Within DFT (PBEsol), PbF2 (P41212) is found to have a calculated band gap of 4.09 eV. When PbF2 (Fm-3m) is measured, the band gap is 5.84 eV (298 K, reflectance). Within PBE+D3(BJ), Mo1 S1 Se3 W1 (Pmn2$_{1}$) (biaxially strained by +0.5% in the (010) plane) is found to have a calculated band gap of 0.76 eV. Al1 In2 O6 Y1 (R3) (ε = +1.6% along [0001], all other strain components zero) was studied in DFT (PBEsol), where its calculated band gap equals 2.30 eV. lutetium orthoniobate (LuNbO$_{4}$) (P2$_{1}$) was studied in HSE06@PBE, where its calculated band gap equals 4.91 eV. C2 Si1 Ti1 (R3m) (biaxially strained by -1% in the (0001) plane) was studied in DFT (PBEsol), where its calculated band gap equals 1.19 eV. MgTe (Fm-3m) (-2% uniaxial strain along [111]) was studied in LDA (VWN), where its calculated band gap equals 0.21 eV. As measured, unstrained MgTe (phase not stated) has a band gap of 3.49 eV. Mg1 O4 Zn3 (Pmm2) (under an applied pressure of 20 GPa) was studied in HSE06@PBE, where its calculated band gap equals 3.36 eV. Measurements on Mg1 O4 Zn3 (alloy, P63mc) find a band gap of 3.83 eV (film, optical absorption). Within optB88-vdW, β′-NbRu (under an applied pressure of 3 GPa) is found to have a calculated band gap of 0.00 eV. Within DFT (LDA), moganite (silicon(IV) oxide) is found to have a calculated band gap of 5.73 eV. In experiments on SiO2 (phase not stated), the band gap is 9.0 eV (indirect). Within DFT (PBE), cubic CsO$_{4}$Cl (F$\bar{4}$3m) is found to have a calculated band gap of 5.33 eV. MnZnOS (P3m1) was studied in HSE03, where its calculated band gap equals 1.50 eV. Within DFT (PBE), MgSnO2 (P4/nmm) is found to have a calculated band gap of 1.84 eV. Within B3LYP, Ga1 In3 Se2 Te2 (P3m1) (biaxially strained by +3% in the (0001) plane) (remark: doubtful: the step to a band edge, which was taken from another method's bands, may not hold here) is found to have a calculated band gap of 0.15 eV. HgTe (F-43m) was studied in r2SCANh, where its calculated band gap equals 0.00 eV. In the lab, it shows a band gap of 0 eV (a semimetal, at an unstated temperature). In2 N5 Sc2 Y1 (P$\bar{1}$) was studied in DFT (PBEsol), where its calculated band gap equals 1.41 eV. Within DFT (PBE), Ba1 Hf2 O6 Sr1 (P4/mmm) (-1% axial strain in the [001] direction) is found to have a calculated band gap of 3.60 eV. Within DFT (PBE), LaAlO3 (Imma) is found to have a calculated band gap of 3.82 eV. In experiments on LaAlO3 (perovskite, R-3c), the band gap is 5.6 eV. Within DFT (PBEsol), CuPt-ordered Ga$_{2}$PAs (with the lattice vectors of Al$_{2}$PAs) is found to have a calculated band gap of 0.86 eV. When unstrained Ga2PAs (alloy, F-43m) is measured, the band gap is 2.0 eV (300 K). Within PBE0@PBE, Ga2 Se1 Te1 (P3m1) is found to have a calculated band gap of 1.79 eV. Experimentally, GaTe0.5Se0.5 (alloy, monoclinic, C2/m) has a band gap of 1.8 eV (nanostructure, photoluminescence). Within GW (G0W0 from PBE), Al2 Ge1 O7 Si1 (Cm) is found to have a calculated band gap of 6.22 eV. GeSiN2O (P21) (+1.5% biaxial strain in the (100) plane, other dimensions held) was studied in HSE06@PBE, where its calculated band gap equals 4.87 eV. TaAg3 (Pm-3m) (+3% uniaxial strain along [111], other dimensions held) was studied in rev-vdW-DF2, where its calculated band gap equals 0.00 eV. Within mBJ, O4 Si1 Sn1 (P6$_{3}$) (biaxially strained by -3% in the (0001) plane) is found to have a calculated band gap of 5.22 eV. In2GaAs3 (I-4m2) (on the lattice of In2GaP3) was studied in DFT (LDA) (remark: doubtful: the gap is so narrow that the bands may be crossed or inverted), where its calculated band gap equals 0.08 eV. Within HSE06@PBE, Ge1 Mg2 O6 Si1 (R3) is found to have a calculated band gap of 6.20 eV. Al1 In4 N5 (R$\bar{3}$m) was studied in optB88-vdW, where its calculated band gap equals 0.43 eV. Ta2NbN3 (P-62m) was studied in PW91, where its calculated band gap equals 0.00 eV. Al1 Ga1 In6 S8 (Amm2) (biaxially strained by +2.4% in the (010) plane) was studied in DFT (PBEsol), where its calculated band gap equals 0.71 eV. Within LDA (VWN), Be1 Cd3 S6 Zn2 (P3m1) is found to have a calculated band gap of 1.28 eV. Within rev-vdW-DF2, In2Te3 (C2/m) is found to have a calculated band gap of 0.00 eV. In experiments on In2Te3 (F-43m), the band gap is 1.04 eV (298 K, indirect). Al6 Mo1 Nb1 (P$\bar{6}$m2) was studied in DFT (r2SCAN), where its calculated band gap equals 0.00 eV. α-PbO2-type GeO2 (Pbcn) was studied in DFT (PBEsol), where its calculated band gap equals 1.90 eV. Experimentally, GeO2 (rutile, P42/mnm) has a band gap of 4.68 eV (10 K, optical absorption).